DFT results

compound & space group & system & method & remark & result & experiment \\
\hline
trigonal ScBN₂ & P3m1 & on the lattice of AlBN2 & r²SCANh & - & calculated smallest direct gap 2.766 eV & - \\
VSe₂ & - & 2D sheet & DFT-PBE & doubtful & magnetic moment 0.24 μB per atom & - \\
B2 TiCu & Pm-3m & - & DFT (LDA) & - & density of states within about 0.2 eV of the Fermi level 1.397 states/eV per atom; mean Fermi velocity 2.347 10⁵ m/s; spin polarisation near the Fermi level 1.31 %; largest spin moment on one atom 0.325 μB & - \\
tetragonal Sc₂FeAlO₆ & P4/mmm & at 12 GPa & DFT-PBE & - & lattice constant a 3.594 Å; lattice constant c 7.256 Å; density 4.761 g/cm³; mean distance to the nearest neighbour 1.947 Å; mean distance from the Sc site to its 12 nearest neighbours 2.549 Å & - \\
monoclinic Hg₄SnGeSe₈ & C2 & - & PBE+rVV10L & - & calculated band gap 0.28 eV & - \\
ilmenite-type MnSnO₃ & R3̄ & - & DFT-PBEsol & - & largest spin moment on one atom 4.407 μB & - \\
monoclinic TiPt₂PdSi₄ & Pm & -3% biaxial strain in the (001) plane & DFT-r2SCAN & - & calculated band gap 0.00 eV & - \\
I2O5 & P21/c & +1.5% biaxial strain in the (010) plane & DFT-r2SCAN & - & energy relative to the unstrained cell 1.091 meV/atom; mean in-plane stress, positive in tension 0.739 GPa & - \\
scheelite-type CaWO₄ & - & - & DFT-PBE & - & volume 13.6 Å³ per atom & volume = 13.04 Å³/atom (298 K, diffraction) \\
CoAuTe4 & P21/c & - & DFT-PBEsol & - & calculated band gap 0.00 eV & - \\
ScMn6Sn6 & P6/mmm & - & DFT-r2SCAN & - & density of states within about 0.4 eV of the Fermi level 0.695 states/eV per atom; spin polarisation near the Fermi level -29.27 %; largest spin moment on one atom 3.155 μB & ordered moment = 2.19 μB (for Mn, 2 K, neutron diffraction) \\
tetragonal ordered Nb₀.₅Ta₀.₅C & P4/mmm & - & AM05 & - & elastic constant C13 151.3 GPa; elastic constant C33 718.8 GPa; elastic constant C44 172.8 GPa; Poisson's ratio (Hill average) 0.240; longitudinal speed of sound in a polycrystal 7.419 km/s; transverse speed of sound in a polycrystal 4.340 km/s & - \\
tetragonal Cs₂LiAlI₆ & P4/mmm & - & DFT-PBEsol & doubtful: the gap is so narrow that the bands may be crossed or inverted & calculated smallest direct gap 0.490 eV & - \\
rhombohedral LaY₃O₆ & R3 & -1.2% biaxial strain in the (0001) plane & DFT-PBEsol & - & volume 14.7 Å³ per atom & - \\
trigonal ZrSn₄S₈Se₂ & P3m1 & +0.5% biaxial strain in the (0001) plane & PBE+D3(BJ) & - & lattice constant a 3.713 Å; lattice constant c 29.04 Å; density 4.695 g/cm³; mean distance to the nearest neighbour 2.605 Å; shortest distance from Se to its first shell of neighbours 2.691 Å; longest distance from Se to its first shell of neighbours 2.692 Å & - \\
ScInN2 & P-3m1 & - & PET-MAD-S 1.6 (machine-learned potential) & - & bulk modulus 195 GPa & - \\
rutile SnO₂ & - & - & DFT-PBE & - & density 6.680 g/cm³; mean distance to the nearest neighbour 2.084 Å; lattice constant a 4.816 Å; lattice constant c 3.230 Å; mean distance from the Sn site to its 6 nearest neighbours 2.086 Å & density = 6.95 g/cm³ (298 K), a = 4.73, c = 3.18 Å (cassiterite) \\
orthorhombic InAs & Pmmn & - & PET-OMat-S (machine-learned potential) & - & bulk modulus 59 GPa & InAs (zincblende, F-43m): bulk modulus = 60 GPa \\
ZrTiSi2 & Pmn21 & -1.5% uniaxial strain along [100] & DFT-PBE & - & density of states within about 0.2 eV of the Fermi level 0.311 states/eV per atom; energy relative to the unstrained cell 2.282 meV/atom; uniaxial stress, positive in tension -2.896 GPa & - \\
orthorhombic CdSn₅Se₆ & Cmm2 & - & rev-vdW-DF2 & - & formation energy -0.33 eV per atom & - \\
trigonal Nb₂SSeTe₂ & P3m1 & - & DFT (LDA) & - & density of states within about 0.2 eV of the Fermi level 1.157 states/eV per atom & - \\
tetragonal ordered W₀.₅Mo₀.₅O₃ & P4/n & +0.5% biaxial strain in the (001) plane & DFT-PBE & - & electron effective mass 0.24 electron masses & - \\
orthorhombic SnPbGe₂ & Pmm2 & -1.6% biaxial strain in the (100) plane & DFT-PBEsol & without LO-TO splitting & highest zone-center phonon 219 cm⁻¹ & - \\
YLiOTe & P3m1 & - & MACE-MPA-0 (machine-learned potential) & - & formation energy -1.93 eV per atom & - \\
tetragonal Sr₂HfSnO₆ & P4/m & at 12 GPa & HSE06@PBE & - & calculated smallest direct gap 6.442 eV & - \\
orthorhombic BaSrZr₂O₆ & Amm2 & +1% biaxial strain in the (001) plane & DFT-PBEsol & - & volume 14.6 Å³ per atom & - \\
monoclinic ZrPt₃Se₈ & C2/m & - & PBE+D3(BJ) & - & shortest distance from Pt to its first shell of neighbours 2.496 Å; longest distance from Pt to its first shell of neighbours 2.600 Å & - \\
B1 RbH & - & - & DFT-PBE & - & electron effective mass 0.47 electron masses & - \\
tetragonal Pb₂ZrTiO₆ & P4mm & +2.4% biaxial strain in the (001) plane & DFT-r2SCAN & - & calculated smallest direct gap 2.238 eV & - \\
orthorhombic ordered Ge₀.₂₅Si₀.₇₅ & Pmn2₁ & +3% biaxial strain in the (010) plane & Tersoff (force field) & - & volume 21.5 Å³ per atom & - \\
monoclinic Cu₂H & C2/m & - & optB86b-vdW & - & density of states within about 0.2 eV of the Fermi level 0.157 states/eV per atom; mean Fermi velocity 9.464 10⁵ m/s & - \\
As2Te3 & - & sheet & HSE06@PBE & - & electron affinity 3.87 eV & - \\